First-principles data

alpha-CsPbBr₃ by LDA => energy of formation -1.50 eV/atom
ordered Sn₀.₅Ge₀.₅Se (space group Pmc2₁) by r2SCAN+rVV10 (remark: doubtful: it includes the strain energy of another functional's geometry) => energy of formation -0.34 eV/atom
TiTaSi₄ (space group P2₁/m) by PET-MAD-S 1.6 (machine-learned potential) => energy of formation -0.45 eV/atom
CsCl-type TaW by r²SCAN (remark: doubtful: it includes the strain energy of another functional's geometry) => energy of formation -0.09 eV/atom
Hf2ZrNb2S10 (space group Cm) by MACE-MPA-0 (machine-learned potential) (remark: doubtful: it includes the strain energy of another functional's geometry) => energy of formation -1.29 eV/atom
FePb₂TaO₆ (space group Fm3̄m) by GGA-PBE => energy of formation -1.75 eV/atom
Mo₂SSe₂Te (space group P2₁/m) by PBE+D3(BJ) => energy of formation -0.65 eV/atom
tetragonal BiOCl (space group P4/nmm) by PBE+D4 => energy of formation -1.43 eV/atom; vs experiment: formation enthalpy -369 kJ/mol, or -1.27 eV/atom (tetragonal)
AlIn4As3Sb2 (space group Cm) by PBEsol+D3(BJ) => energy of formation -0.11 eV/atom
ZrNb₃B₈ (space group P6/mmm) by GGA-PBE => energy of formation -0.80 eV/atom
β-PtI₂ by optB88-vdW => energy of formation -0.40 eV/atom; vs experiment: PtI2 (phase not stated): formation enthalpy -16.7 kJ/mol (298 K)
Sc₂TaNbO₈ (space group P1) by GGA-PBEsol => energy of formation -3.22 eV/atom
Cd₆S₅Se (space group Cm) by PET-OMat-S (machine-learned potential) => energy of formation -0.64 eV/atom
hexagonal delafossite ScCuO₂ by MACE-MPA-0 (machine-learned potential) => energy of formation -2.51 eV/atom
MnP-type PtGe (space group Pnma) by GGA-PBE (remark: doubtful: it includes the strain energy of another functional's geometry) => energy of formation -0.46 eV/atom; vs experiment: formation enthalpy -90.79 kJ/mol, or -0.4705 eV/atom (direct synthesis calorimetry)
Y₂InAlO₆ (space group R3) by GGA-PBE (remark: doubtful: it includes the strain energy of another functional's geometry) => energy of formation -2.85 eV/atom